First-principles data

According to r2SCAN, ScHfNb2C4 (#166) has a volume of 11.8 Å³ per atom.
In the lab, Ba9Nb2O(CN2)N8 (P-1) shows a volume of 20.44 Å³/atom (diffraction). According to r2SCAN, Ba9Nb2O(CN2)N8 (#2) has a volume of 20.6 Å³ per atom.
According to r2SCAN, Sc3MoN4 (#217) has a volume of 10.9 Å³ per atom.
At the r2SCAN level, Cu2CdSiSe4 (#111) shows a volume of 22.5 Å³ per atom.
At the r2SCAN+U level, ZnNiGeO4 (#91) shows a volume of 10.2 Å³ per atom.
As measured, LiGaSe2 (Pna21) has a volume of 22.98 Å³/atom (diffraction). At the r2SCAN+rVV10 level, chalcopyrite LiGaSe2 shows a volume of 23.0 Å³ per atom.
According to LDA, V4AlSn (#65) has a volume of 14.2 Å³ per atom.
According to r2SCAN+U, CaMg30FeO32 (#123) has a volume of 9.5 Å³ per atom.
At the r2SCAN level, LuPtGe (#62) shows a volume of 18.5 Å³ per atom.
According to r2SCAN+rVV10, RbTlSiS3 (#12) has a volume of 27.7 Å³ per atom.
At the r2SCAN+U level, ZnGa2O4 (Imma) shows a volume of 10.3 Å³ per atom.
At the HSE06 level, Na2MgSn2S6 (C2/m) shows a volume of 22.2 Å³ per atom.
According to r2SCAN+rVV10, BeP2 (#15) has a volume of 15.7 Å³ per atom.
At the r2SCAN level, NdZnGa3 (#107) shows a volume of 19.2 Å³ per atom.
Experimentally, LuTaO4 (P2/c) has a volume of 11.92 Å³/atom (diffraction). At the r2SCANh level, M'-LuTaO4 (spin-restricted) shows a volume of 11.8 Å³ per atom.
At the r2SCAN+rVV10 level, InSn2S4 (#12) shows a volume of 24.3 Å³ per atom.